SbNb₂BiO₁₀ (Pm) by DFT-r2SCAN → volume 14 Å³ per atom
NbVSi₄ (C2/m) by DFT-PBEsol → volume 14 Å³ per atom
MgNaHBr₂ (Pmmm) by MACE-MPA-0 (machine-learned potential) → volume 22 Å³ per atom
SnMo₂TiS₈ (C2/m) by GFN1-xTB (tight binding) (remark: doubtful: it relaxed to a cell whose proportions differ from the given one's by over 8%) → volume 19 Å³ per atom
ordered Ge₀.₂₅Si₀.₇₅O₂ (P3), biaxially strained by -0.5% in the (0001) plane by PET-OMAD-S (machine-learned potential) → volume 16 Å³ per atom
hexagonal NbB₂ by DFT-r2SCAN → volume 9 Å³ per atom
CdHgSe2 (P-4m2), -1% biaxial strain in the (001) plane by Stillinger-Weber (force field) → volume 28 Å³ per atom
CuW (P4/mmm), biaxially strained by -3% in the (001) plane by rev-vdW-DF2 → volume 14 Å³ per atom
wolframite-type ScTaO4 (P2/c), +3% uniaxial strain along [001] by DFT-PBE → volume 12 Å³ per atom
Mo₂AlAgO₈ (P2), biaxially strained by -4.5% in the (001) plane by MACE-MPA-0 (machine-learned potential) → volume 11 Å³ per atom
Mg2PdZn (P4/mmm) by DFT (LDA) → volume 16 Å³ per atom
Bi4Se3Te3 (C2) by PET-OMAD-S (machine-learned potential) → volume 31 Å³ per atom
perovskite InLaO₃, uniaxially strained by +0.75% along [010] by DFT-PBE → volume 15 Å³ per atom [expt.: unstrained InLaO3 (Pnma): volume = 13.97 Å³/atom (295 K, diffraction)]
ordered Ta₀.₂₅Nb₀.₇₅S₂ (P2/m), biaxially strained by +1.5% in the (001) plane by MACE-MPA-0 (machine-learned potential) (remark: doubtful: it relaxed to a cell whose proportions differ from the given one's by over 8%) → volume 21 Å³ per atom
calcite LuBO3 (R-3c) by SevenNet-l3i5 (machine-learned potential) → volume 11 Å³ per atom [expt.: volume = 11.31 Å³/atom (diffraction)]
Co₂RuZrSi₄ (Pm), under 8 GPa pressure by DFT-PBE → volume 13 Å³ per atom